According to DFT (LDA), alpha-Ta2C (space group P-3m1) (remark: without LO-TO splitting) has a top zone-centre optical mode of 682 cm⁻¹. At the DFT-PBE level, chalcopyrite CuGaSe2 (space group I-42d) (remark: without LO-TO splitting) shows a top zone-centre optical mode of 230 cm⁻¹. When it is measured, the highest zone-centre phonon is 257 cm⁻¹ (polarised infrared reflectivity). At the SevenNet-l3i5 (machine-learned potential) level, Na2LiBiO4 (space group P-6m2) (remark: without LO-TO splitting) shows a top zone-centre optical mode of 512 cm⁻¹. According to PET-MAD-S 1.6 (machine-learned potential), SrMg2In (space group P4/mmm) (remark: doubtful: it relaxed to a cell whose proportions differ from the given one's by over 8%; without LO-TO splitting) has a top zone-centre optical mode of 208 cm⁻¹. At the DFT-PBE level, Zr2HfO6 (space group P-3m1) (remark: without LO-TO splitting) shows a top zone-centre optical mode of 595 cm⁻¹. At the DFT-PBEsol level, 2H-CuInO2 (space group P63/mmc) (+3% uniaxial strain along [0001], other dimensions held) (remark: without LO-TO splitting) shows a top zone-centre optical mode of 648 cm⁻¹. When unstrained CuInO2 (3-layer polytype, R-3m) is measured, the highest zone-centre phonon is 678 cm⁻¹ (powder, Raman). At the PBE+D3 level, zincblende GaSb ([001] axis strained by +1.6%, remaining dimensions unchanged) (remark: without LO-TO splitting) shows a top zone-centre optical mode of 211 cm⁻¹. Experiment gives unstrained GaSb (zinc blende, F-43m) a highest zone-centre phonon of 225.6 cm⁻¹ (Raman scattering). According to MS2, LiGaC (space group P63/mmc) (remark: without LO-TO splitting) has a top zone-centre optical mode of 695 cm⁻¹. At the DFT (LDA) level, CsPbBr2Cl (space group P4/mmm) ((110) in-plane biaxial strain of +1%) (remark: without LO-TO splitting) shows a top zone-centre optical mode of 136 cm⁻¹. According to DFT-PBE, wurtzite BP (remark: without LO-TO splitting) has a top zone-centre optical mode of 804 cm⁻¹. When BP (zinc blende, F-43m) is measured, the highest zone-centre phonon is 794 cm⁻¹ (300 K, Raman scattering). According to DFT-PBE, matlockite-type PbFBr (remark: without LO-TO splitting) has a top zone-centre optical mode of 204 cm⁻¹. According to vdW-DF-C09, marcasite-type RuSb2 (space group Pnnm) (remark: without LO-TO splitting) has a top zone-centre optical mode of 247 cm⁻¹.